When the vanadium cobalt antimonide V$_{4}$Co$_{5}$Sb$_{5}$ (space group No. 82) is calculated with r²SCAN, the band gap pressure coefficient is 4.1 meV/GPa, the computed hydrostatic deformation potential of the gap (dE_g/dlnV) is -0.63 eV, the computed slope of the minimum direct gap vs. ln(V/V$_{0}$) is -1.26 eV and the bulk modulus B is 152 GPa.
When the zinc titanium tin oxide Zn$_{2}$Ti$_{2}$SnO$_{7}$ (space group No. 63) is calculated with r²SCAN, the band gap pressure coefficient is -34.0 meV/GPa, the computed hydrostatic deformation potential of the gap (dE_g/dlnV) is 1.91 eV and the bulk modulus B is 56.2 GPa.
When AgSb2F11 (space group I4/mcm) is calculated with r²SCAN, the band gap pressure coefficient is -172 meV/GPa, the computed hydrostatic deformation potential of the gap (dE_g/dlnV) is 5.03 eV, the computed slope of the minimum direct gap vs. ln(V/V$_{0}$) is 4.64 eV and the bulk modulus B is 29.2 GPa.
We ran r2SCAN+U on the barium iron iridium oxide Ba$_{3}$Fe$_{2}$IrO$_{9}$ (space group No. 186) and found that its band gap pressure coefficient is -10.3 meV/GPa, its computed hydrostatic deformation potential of the gap (dE_g/dlnV) is 1.30 eV, its computed slope of the minimum direct gap vs. ln(V/V$_{0}$) is 2.63 eV, its logarithmic volume derivative of the magnetic moment is 0.11 and its bulk modulus B is 126 GPa.
We ran r2SCAN+rVV10 on the potassium gold phosphide K$_{5}$AuP$_{2}$ (space group No. 194) and found that its band gap pressure coefficient is 117 meV/GPa, its computed hydrostatic deformation potential of the gap (dE_g/dlnV) is -2.57 eV, its computed slope of the minimum direct gap vs. ln(V/V$_{0}$) is -3.09 eV and its bulk modulus B is 22.1 GPa.
We ran r²SCAN on Hf$_{2}$Pd$_{2}$InBi intermetallic (space group No. 122) and found that its band gap pressure coefficient is 5.5 meV/GPa, its computed hydrostatic deformation potential of the gap (dE_g/dlnV) is -0.67 eV, its computed slope of the minimum direct gap vs. ln(V/V$_{0}$) is -0.67 eV and its bulk modulus B is 123 GPa.
Experiment gives KCoF3 (Pm-3m) a bulk modulus of 76.49 GPa (perovskite, 298 K, isothermal, ultrasonic pulse). When cubic KCoF$_{3}$ is calculated with r2SCAN+U, the band gap pressure coefficient is -14.7 meV/GPa, the computed hydrostatic deformation potential of the gap (dE_g/dlnV) is 1.21 eV, the computed slope of the minimum direct gap vs. ln(V/V$_{0}$) is 1.33 eV, the logarithmic volume derivative of the magnetic moment is 0.07 and the bulk modulus B is 82.3 GPa.
We ran r2SCAN+rVV10 on CuPS$_{4}$ (space group No. 15) and found that its band gap pressure coefficient is -109 meV/GPa, its computed hydrostatic deformation potential of the gap (dE_g/dlnV) is 1.22 eV, its computed slope of the minimum direct gap vs. ln(V/V$_{0}$) is 0.48 eV and its bulk modulus B is 11.2 GPa.
In the lab, CaZrO3 (Pnma) shows a bulk modulus of 154 GPa (high-pressure diffraction). When the calcium zirconium oxide CaZrO$_{3}$ (space group No. 148) is calculated with r²SCAN, the band gap pressure coefficient is 13.0 meV/GPa, the computed hydrostatic deformation potential of the gap (dE_g/dlnV) is -1.74 eV, the computed slope of the minimum direct gap vs. ln(V/V$_{0}$) is -1.88 eV and the bulk modulus B is 133 GPa.
We ran r²SCAN on ordered Ba$_{0.5}$Ca$_{0.5}$O$_{2}$ (space group No. 2) and found that its band gap pressure coefficient is 36.4 meV/GPa, its computed hydrostatic deformation potential of the gap (dE_g/dlnV) is -2.97 eV, its computed slope of the minimum direct gap vs. ln(V/V$_{0}$) is -2.97 eV and its bulk modulus B is 81.5 GPa.
We ran r²SCAN on CaSe$_{2}$O$_{5}$ (space group No. 15) and found that its band gap pressure coefficient is -26.6 meV/GPa, its computed hydrostatic deformation potential of the gap (dE_g/dlnV) is 0.68 eV, its computed slope of the minimum direct gap vs. ln(V/V$_{0}$) is 1.67 eV and its bulk modulus B is 25.4 GPa.
When C$_{29}$H$_{29}$NO$_{8}$S$_{2}$ (space group No. 1) is calculated with r2SCAN+rVV10, the band gap pressure coefficient is -44.1 meV/GPa, the computed hydrostatic deformation potential of the gap (dE_g/dlnV) is 0.53 eV, the computed slope of the minimum direct gap vs. ln(V/V$_{0}$) is 0.53 eV and the bulk modulus B is 12.0 GPa.